First-principles data

Task: estimate the DFT-r2SCAN result for cubic barium metal (Ba) (space group No. 229).
Answer: cell volume per atom 64.8 Å^3/atom
Experiment gives it a volume of 63.44 Å³/atom (300 K, diffraction).

Q: What does DFT-PBEsol give for rhombohedral Mg2AsI (space group No. 160)?
A: The cell volume per atom is 31.2 Å^3/atom.

Q: What does GFN1-xTB (tight binding) give for germanium-II?
A: The minimum optical phonon frequency ω_min at the Γ point (imaginary modes negative) is 67.68 1/cm.

Task: estimate the revTPSS result for Mo (space group Im-3m).
Answer: elastic stiffness constant C44 117.5 GPa, Poisson's ratio (Voigt–Reuss–Hill average) 0.293, polycrystalline longitudinal sound velocity 6.681 km/s, vt (polycrystal) 3.614 km/s and ΘD (elastic) 481.2 K
As measured, it has a C44 of 109 GPa (bcc, single crystal, 300 K), a Poisson's ratio of 0.32 (bcc, 298 K), a longitudinal speed of sound of 6250 m/s (298 K), a transverse speed of sound of 3350 m/s (bcc) and a Debye temperature of 474 K (from the elastic constants, on a single crystal).

Q: What does SevenNet-0 (machine-learned potential) give for Na3Cl2Br (space group I4/mmm) (+1% biaxial strain in the (110) plane) (remark: without LO-TO splitting)?
A: The maximum zone-center phonon frequency (no LO-TO splitting) is 170 1/cm.

Q: What does DFT-PBE give for rhombohedral GdAu3Al7 (space group No. 167)?
A: The net magnetization is 0.64 μ_B/atom.

Q: What does SevenNet-0+D3(BJ) (machine-learned potential) give for rhombohedral MgCdSn2O6 (space group No. 146) (-0.5% biaxial strain parallel to (0001))?
A: The strain energy Es is 0.562 meV atom⁻¹ and the half-trace of the in-plane stress tensor (compression negative) is -1.465 GPa.

Q: What does GFN1-xTB (tight binding) give for orthorhombic bismuth(III) selenide (Bi2Se3) (space group No. 62) (under 6 GPa)?
A: The cell volume per atom is 23.4 Å^3/atom.
Measurements on Bi2Se3 (Pnma) at ambient pressure find a volume of 28.11 Å³/atom (diffraction).

Q: What does DFT-PBEsol give for tetragonal Ba2GaSbO6 (space group No. 123)?
A: The elastic stiffness constant C44 is 102.8 GPa, the Poisson's ratio (Voigt–Reuss–Hill average) is 0.227, the polycrystalline longitudinal sound velocity is 6.181 km/s, the vt (polycrystal) is 3.674 km/s and the ΘD (elastic) is 513.0 K.

Task: estimate the GFN1-xTB (tight binding) result for rhombohedral Ge5SiC2 (space group No. 160) (+1% biaxial strain parallel to (0001)).
Answer: near-Fermi-level density of states (DOS, window half-width ≈ 0.2 eV) 0.086 states/eV per atom, strain energy Es 1.975 meV atom⁻¹ and half-trace of the in-plane stress tensor (compression negative) 1.717 GPa

Task: estimate the DFT-PBEsol result for cubic KNaVF6 (space group No. 216) (-1% biaxial strain parallel to (001)).
Answer: density ρ 2.752 g cm⁻³, mean nearest-neighbour distance 2.007 Å, minimum first-shell distance around Na 2.223 Å, maximum distance from Na to its first-shell neighbors 2.276 Å and out-of-plane strain normal to (001) 0.469 %

Task: estimate the HSE06@PBE result for trigonal LuAgZnP2 (space group No. 156).
Answer: calculated band gap 1.02 eV

Task: estimate the RPBE result for orthorhombic TiVO4 (space group No. 65) (uniaxial [010] strain of -1%).
Answer: net magnetization 0.17 μ_B/atom

Q: What does DFT-PBEsol give for SnGeSi2O8 (space group Immm)?
A: The maximum distance from O to its first-shell neighbors is 2.007 Å.

Task: estimate the DFT-PBEsol result for CuPt-type InGaAs2 (+2.4% (0001) biaxial strain, out-of-plane dimension fixed).
Answer: mean nearest-neighbour distance 2.533 Å, minimum first-shell distance around Ga 2.468 Å and maximum distance from Ga to its first-shell neighbors 2.567 Å

Task: estimate the DFT-PBE result for a sheet of GeBi2Se2Te2 (remark: doubtful).
Answer: E_vac − E_CBM 4.17 eV

Task: estimate the DFT-PBEsol result for orthorhombic Cd2GaTaBi4 (space group No. 25).
Answer: minimum optical phonon frequency ω_min at the Γ point (imaginary modes negative) 11.34 1/cm

Q: What does DFT-PBEsol give for hexagonal ScTi6V (space group No. 187)?
A: The density ρ is 4.715 g cm⁻³, the mean nearest-neighbour distance is 2.835 Å, the lattice parameter a is 5.819 Å, the c is 4.601 Å and the avg. NN distance at the V site (12 neighbors) is 2.868 Å.

Task: estimate the MACE-MPA-0+D3(BJ) (machine-learned potential) result for monoclinic Zn2GaAl3O8 (space group No. 8) (+1.5% biaxial strain parallel to (001)).
Answer: strain energy Es 3.522 meV atom⁻¹ and half-trace of the in-plane stress tensor (compression negative) 3.669 GPa

Task: estimate the DFT-PBEsol result for tetragonal Zn2SeS (space group No. 115).
Answer: formation enthalpy -0.73 eV per atom

Task: estimate the PET-MAD-S 1.6 (machine-learned potential) result for rhombohedral Li4AgF5 (space group No. 166).
Answer: G_VRH 17.15 GPa, Young's modulus E in the Hill approximation 47.78 GPa, elastic stiffness constant C11 132.1 GPa, elastic stiffness constant C12 47.35 GPa, elastic stiffness constant C13 36.45 GPa and elastic stiffness constant C33 163.5 GPa

Task: estimate the DFT (LDA) result for orthorhombic AlBN2 (space group No. 26) (uniaxial [100] strain of +3%).
Answer: cell volume per atom 8.0 Å^3/atom

Q: What does DFT-r2SCAN give for orthorhombic Hf3ZrC3P (space group No. 47)?
A: The cell volume per atom is 13.9 Å^3/atom.

Task: estimate the DFT (LDA) result for tetragonal Ca2AlTaO6 (space group No. 87).
Answer: formation enthalpy -3.51 eV per atom